First-principles data

At the r2SCAN level, BaInSn4 (space group Immm) shows a reflectance at 589 nm of 67.41 %, a n at 589 nm of 2.546, an extinction coefficient at 589 nm of 4.321, a n at 193 nm of 0.613 and an extinction coefficient at 193 nm of 2.018.

According to r2SCAN, Mo2RhPt (space group Cmmm) (sheared by +6.75% between the [100] and [010] axes) has an average distance from each atom to its closest neighbor of 2.715 angstrom, a minimum first-shell distance around Pt of 2.715 angstrom and a distance from platinum to the furthest atom in its first coordination sphere of 2.850 angstrom.

At the MACE-MPA-0 (machine-learned potential) level, SrEuPd2As2 (space group Imm2) shows a bulk modulus of 66 GPa.

At the BEEF-vdW level, ordered In0.25Al0.75Sb0.25As0.75 (space group Pmm2) shows a bulk modulus of 56 GPa.

At the B3LYP level, HfSn2S2Se4 (space group P3m1) shows a computed band gap E_g of 1.65 eV.

According to PBEsol, TaCr2Co5 (space group Cmmm) has a Debye temperature Θ_D from the average sound velocity of 510.5 K.

According to PET-OMAD-S (machine-learned potential), In2AlGaS4 (space group C2) (C2 order with 100% unlike pairs) has an atomic volume of 23.2 A^3/atom.

According to SCAN+rVV10, CaGaAsO (space group P63mc) (remark: doubtful: it includes the strain energy of another functional's geometry) has a formation energy from the elements of -1.79 eV atom⁻¹.

According to Stillinger-Weber (force field), Cd3Zn2Te5 (space group I-4m2) has a shear modulus (VRH average) of 19.85 GPa, a VRH Young's modulus of 52.14 GPa, a C11 of 80.04 GPa, a C12 of 27.42 GPa, a C13 of 34.80 GPa and a C33 of 65.93 GPa.

At the PBEsol+D3(BJ) level, C26H26Br2N2S3 (space group P-1) (remark: doubtful: it includes the strain energy of another functional's geometry) shows a formation energy from the elements of -0.03 eV atom⁻¹.

At the r2SCAN level, Ta3V3N10 (space group Amm2) (+1% biaxial (001) strain at constant perpendicular cell length) shows an average distance from each atom to its closest neighbor of 1.909 angstrom, a minimum first-shell distance around Ta of 2.003 angstrom and a distance from tantalum to the furthest atom in its first coordination sphere of 2.162 angstrom.

At the HSE06 level, beta-bismuth oxide ((001) biaxial strain, ε = +0.5%) shows a computed band gap E_g of 2.65 eV. Experiment gives unstrained Bi2O3 (β, P-421c) a band gap of 2.58 eV (indirect).

According to PBEsol, ordered Hf0.5Zr0.5Mo2O8 (space group C2) has an electron band mass of 1.61 m_e.

At the HSE06 level, ordered Cd0.5Hg0.5S0.25Se0.75 (space group P3m1) shows a computed smallest direct gap of 0.630 eV.

According to r2SCAN, MgGa2SSe3 (space group P1) (uniaxially strained by -1% along [001]) has a strain energy E_s of 0.488 meV per atom and a stress along the uniaxial loading direction (positive for tension) of -0.572 GPa.

According to PBE0-1/3, CdAl4P4Se (space group R3m) has a computed band gap E_g of 3.50 eV.

At the GAM level, CsZn2I5 (space group C2) shows a bulk modulus of 8 GPa.

At the r2SCAN level, TaMoN2 (space group P-6m2) shows an atomic volume of 10.4 A^3/atom.

According to HSE06, Ta4Ru3 (space group P6/mmm) (remark: doubtful: it includes the strain energy of another functional's geometry) has a formation energy from the elements of -0.22 eV atom⁻¹.

At the HSE06 level, PdFeOTe (space group Pmmn) (ferromagnetic alignment) shows a computed band gap E_g of 0.00 eV.

At the RPA@PBEsol level, A15 V3Pt (remark: doubtful: it includes the strain energy of another functional's geometry) shows a formation energy from the elements of -0.47 eV atom⁻¹.

At the HSE06 level, ReAu3Cu (space group C2/c) shows an average DOS within approximately ±0.2 eV of the Fermi level of 0.272 states/eV per atom, a near-E_F spin polarization of 15.49 % and a largest local magnetic moment (spin contribution) of 2.353 μ_B.

At the WC level, Lu2BiO2 (space group I4/mmm) (under 4 GPa pressure) shows an average DOS within approximately ±0.2 eV of the Fermi level of 0.109 states/eV per atom.

According to optPBE-vdW, Ga4NP2As (space group P3m1) has an average DOS within approximately ±0.2 eV of the Fermi level of 0.068 states/eV per atom.

At the SevenNet-l3i5 (machine-learned potential) level, ferric arsenate (space group I4_1/a) (under 6 GPa pressure) shows an atomic volume of 9.8 A^3/atom. When FeAsO4 (P21/c) at ambient pressure is measured, the volume is 12.36 Å³/atom (diffraction).

According to SG4, LaCoSn4 (space group Cmcm) has an atomic volume of 22.7 A^3/atom.

At the rigid-ion Morse (force field) level, Zn2NiO3 (space group P-3m1) shows a bulk modulus of 192 GPa.

According to LDA, Ba2WInO6 (space group Fm-3m) (remark: doubtful: the average over energy may be far from the value at the Fermi level itself, and can even change the other way) has an average DOS within approximately ±0.2 eV of the Fermi level of 0.776 states/eV per atom.

According to r2SCAN+rVV10, ordered ZrSe1.2Te0.8 (space group P-3m1) (+1% biaxial (0001) strain at constant perpendicular cell length) has an average DOS within approximately ±0.4 eV of the Fermi level of 0.237 states/eV per atom, a strain energy E_s of 1.685 meV per atom and an average in-plane normal stress (+ tensile, − compressive) of 1.028 GPa.

According to SevenNet-0 (machine-learned potential), PbMg2As2O8 (space group R-3) has an atomic volume of 13.0 A^3/atom.

According to SevenNet-l3i5 (machine-learned potential), Hf3Co4Ge4 (space group Immm) has a shear modulus (VRH average) of 56.11 GPa, a VRH Young's modulus of 150.8 GPa, a polycrystalline Poisson's ratio ν (Hill average) of 0.344, an isotropic aggregate V_P of 4.675 km s⁻¹, a polycrystalline shear wave velocity of 2.282 km s⁻¹ and a Debye temperature Θ_D from the average sound velocity of 310.3 K.

According to PBEsol, BaLaFe2O5 (space group P4/mmm) (magnetic ordering: ferromagnetic) has an average DOS within approximately ±0.2 eV of the Fermi level of 0.415 states/eV per atom, a near-E_F spin polarization of -37.03 % and a largest local magnetic moment (spin contribution) of 3.076 μ_B.